Calculated properties

MgCdSi2P4 (I-4) was studied in r2SCAN meta-GGA, where its binding energy of a hydrogen-like donor equals 47.1 meV, its orbital radius of a hydrogen-like donor equals 13.8 Å and its static permittivity that screens a point charge equals 11.0. Within HSE06 hybrid DFT, ThSiO4 (I41/amd) (remark: without LO-TO splitting) is found to have a highest zone-center phonon of 928 cm-1. Within r2SCAN meta-GGA, intermetallic BaMg10Al2 (Fmmm) is found to have a formation energy of -0.07 eV/atom. B2 FeCo (1 0 0) was studied in RPBE, where its surface energy equals 2.31 J/m2. Within r2SCAN meta-GGA, KNaZnAs2O7 (P2_1/c) is found to have an elongation of the equilibrium shape of 1.4, a flatness of the equilibrium shape of 1.17, a share of the equilibrium shape on its main form of face of 40 %, a mean surface energy of the equilibrium shape of 0.505 J/m² and a formation energy of a 5 nm particle of -1.636 eV per atom. intermetallic LiAg14In (I4/mmm) was studied in r2SCAN meta-GGA, where its bulk modulus equals 94 GPa. antiperovskite Sc3InB (Pm-3m) was studied in r2SCAN meta-GGA, where its formation energy equals -0.49 eV/atom. hexagonal gallium nitride (10-10) was studied in band alignment in G0W0 (on r2SCAN's bands), where its ionisation energy by G0W0 equals 7.01 eV, its electron affinity by G0W0 equals 3.50 eV, its barrier for holes from CdTe by G0W0 at the most stable face equals 0.72 eV, its limiting barrier from CdTe by G0W0 equals 0.72 eV and its barrier for electrons from CdTe by G0W0 at the most stable face equals 0.99 eV. Experiment gives it an electron affinity of 4.06 eV ((10-10) face, scanning tunnelling spectroscopy in vacuum). Experiment gives GaN (P63mc) an ionisation energy of 7.5 eV (p-type; sum of electron affinity and band gap). The (111) surface of SrRu2B2 (Fddd) was studied in the study of adsorption in HSE06 (starting from r2SCAN's structures), where its adsorption energy of H by HSE06 equals -0.977 eV. Within r2SCAN meta-GGA, EuMn2B6 (Immm) is found to have a volume of 9.4 Å³/atom. Ta63VN64 (tantalum vanadium nitride) (Fm-3m) was studied in DFT (PBEsol), where its calculated band gap equals 0.00 eV. Within r2SCAN+rVV10, a (1 0 0) slab of Pb7ZrSn8Te16 (lead zirconium tin telluride) (C2/m) is found to have a surface energy of 0.39 J/m2. Within RPBE, intermetallic MgPd2Sn2 (0 1 0) (Pmmn) is found to have an adsorption energy of O by RPBE of 0.14 eV, an adsorption energy of CO by RPBE of -0.69 eV and an adsorption energy of O less that of CO by RPBE of 0.82 eV. Within r2SCAN+U, Cu2CdO4 (I41/a) is found to have a formation energy of -0.85 eV/atom. Within r2SCAN meta-GGA, GdMgPd (P-62m) (remark: the magnetic order is undecided) is found to have a magnetic moment of 2.54 μB/atom. Within HSE06 hybrid DFT, orthorhombic lanthanum chromite is found to have a calculated least direct gap of 4.44 eV and a calculated band gap with spin-orbit coupling of 4.39 eV. In the lab, it shows an optical gap of 3.4 eV (orthorhombic, optical measurement) and a band gap of 3.21 eV (powder).